## BAs grown in a hydrogen ambient (10^−2 bar, 750 °C, anion share 1) with Be at a doping level of 10^19.3 cm⁻³ and given a post-growth anneal at 750 °C
HSE (25% exact exchange, 33% in cubic BN) defect energies in mass action results
remark: an upper limit
log10 of the compensating charge concentration in cm⁻³: 12

## K2Na2WO5 (potassium sodium tungsten oxide) (space group C2/c)
r²SCAN results
E_form: -2.13 eV/atom

## Tl2MgF4 (thallium magnesium fluoride) (space group I4/mmm)
r2SCAN+rVV10 results
volume: 15.9 Å3/atom

## Ca2FeO3Br (space group P4/nmm)
r2SCAN+U+rVV10 results
maximum local magnetic moment: 3.76 Bohr magnetons
magnetisation μ0M: 0.00 T
energy advantage of parallel spin alignment over the best alternative arrangement: -224 meV per magnetic atom

## Ca(PF6)2 (calcium hexafluorophosphate) (space group R-3)
r²SCAN results
E_form: -3.09 eV/atom

## rocksalt nickel hydride, (111) face, nonmagnetic calculation
r2SCAN+rVV10 results
γ_surf: 1.67 J m⁻²

## BaCaTe2 (space group R-3m)
r2SCAN+rVV10 results
net magnetic moment μ: 0.00 μB per atom

## intermetallic Pt3Al (space group Fm-3m), (311) face
r²SCAN results
E_vac − EF: 5.28 eV

## YTeBr (space group Cmcm)
r2SCAN+D4 results
net magnetic moment μ: 0.00 μB per atom

## LiTl2InCl6 (space group I4/m)
r2SCAN+rVV10 results
hole effective mass in the heaviest direction: 2.40 m0
energy separation between the highest and second-highest valence bands at the VBM k-point: 0.19 eV
smallest splitting between the lowest and next conduction bands near the conduction band minimum: 2.86 eV
smallest separation ΔE_min to the next band for near-edge hole states: 0.00 eV

## tetragonal strontium titanate (space group I4/mcm)
r²SCAN results
volume: 11.9 Å3/atom
experimental value: volume = 11.84 Å³/atom (diffraction)

## Cs2HgF4 (cesium mercury fluoride) (space group I4/mmm)
HSE results
computed E_gap: 3.72 eV